Computed values

| Formula | Space group | System | Method | Remark | Result | experiment |
|---|---|---|---|---|---|---|
| Ga₂CuAsSe₂ | I4̄m2 | - | LDA | - | frequency of the lowest Γ-point optical mode (negative values denote imaginary frequencies) 59.36 cm⁻¹ | - |
| Ag₃TiTe₄ | P4̄3m | - | mBEEF | - | enthalpy of formation -0.40 eV/atom | - |
| Lu2PbI2 | R-3m | -2.25% biaxial strain in the (0001) plane | r2SCAN+D3(BJ) | - | lattice parameter along the a axis 4.217 Å; lattice parameter c 31.96 Å; theoretical density 8.207 g/cm^3; mean NN distance 3.014 Å; d_min(Pb–first shell) 2.956 Å; maximum distance from Pb to its first-shell neighbors 2.956 Å | - |
| TeBiBr | P3m1 | - | PET-OMat-S+D3(BJ) (machine-learned potential) | - | enthalpy of formation -0.60 eV/atom | formation enthalpy -127.2 kJ/mol (298 K, from decomposition vapour pressure data) |
| HgLiAgSiSe₄ | I4̄ | - | r2SCAN | - | calculated band gap 0.95 eV | - |
| MgLi₂Br₃Cl | Amm2 | - | HSE06 | - | calculated band gap 5.92 eV | - |
| AgGaP2S6 | C2 | - | PET-OMat-S+D3(BJ) (machine-learned potential) | - | Voigt–Reuss–Hill shear modulus 14.39 GPa; VRH-averaged elastic modulus E 37.40 GPa; isotropic Poisson ratio (VRH) 0.300 | - |
| lanthanum oxytelluride | I4/mmm | under uniaxial strain of +1.5% in the [110] direction | DD-RSH-CAM | - | calculated band gap 2.88 eV | - |
| Fe₅Si | Cmmm | - | r2SCAN+rVV10 | doubtful: it includes the strain energy of another functional's geometry | enthalpy of formation -0.14 eV/atom | - |
| BeHg3Te4 | I-42m | - | PBEsol | - | enthalpy of formation -0.18 eV/atom | - |
| lanthanum lutetium oxide | Pnma | under uniaxial strain of -1% in the [100] direction | PET-OMat-S (machine-learned potential) | - | energy relative to the unstrained structure 0.877 meV/atom; σ (uniaxial, tension positive) -1.904 GPa | - |
| Ta2W4Mo | R-3m | - | r2SCAN+SOC | - | mean atomic volume 16.4 Å^3/atom | - |
| BiOsBa₂O₆ | R3̄ | - | PBEsol | not the ground state | elastic stiffness constant C11 176.0 GPa; elastic stiffness constant C12 144.2 GPa; elastic stiffness constant C13 105.0 GPa; elastic stiffness constant C33 181.7 GPa; largest atomic spin magnetic moment 1.501 μ_B | - |
| ordered Sn₀.₅Ge₀.₅S | Pm | - | mBEEF | doubtful: it includes the strain energy of another functional's geometry | enthalpy of formation -0.27 eV/atom | - |
| cubic Laves phase Cr₂Ti | - | (001) plane strained biaxially by +1.5% | HSE06 | - | calculated band gap 0.00 eV | - |
| magnesium molybdate | I4₁/amd | - | r2SCAN+rVV10 | - | electron effective mass m* 1.56 m_0 | - |
| Zn₅SSe₂Te₂ | R3m | - | PBEsol | - | mean atomic volume 23.9 Å^3/atom | - |
| NaCl-type indium monoarsenide | - | - | PBEsol | without LO-TO splitting | ω_max(Γ) 122 cm⁻¹ | InAs (zincblende, F-43m): highest zone-centre phonon 217.4 cm⁻¹ (300 K, polarized micro-Raman) |
| MgYNO | Pmc21 | - | HSE06 | - | calculated band gap 2.61 eV | - |
| ordered Ba₀.₇₅Ca₀.₂₅Se | Cmmm | - | PBEsol | doubtful | electron effective mass m* 0.40 m_0 | - |
| Al₂RuTi | F4̄3m | (001) plane strained biaxially by +2.4% | PBEsol | - | mean atomic volume 14.3 Å^3/atom | - |
| WMoS2Se2 | P-6m2 | - | LDA | - | calculated smallest direct gap 1.064 eV | WMoS2Se2 (alloy, P63/mmc): optical gap 1.74 eV (nanostructure, UV-Vis absorbance) |
| LuAgSSe | R-3m | - | optB88-vdW | - | electron effective mass m* 0.23 m_0 | - |
| AlIn₃P₂As₂ | Amm2 | +1.5% strain along [001], no Poisson relaxation | PET-OMAD-S (machine-learned potential) | - | frequency of the lowest Γ-point optical mode (negative values denote imaginary frequencies) 44.52 cm⁻¹ | - |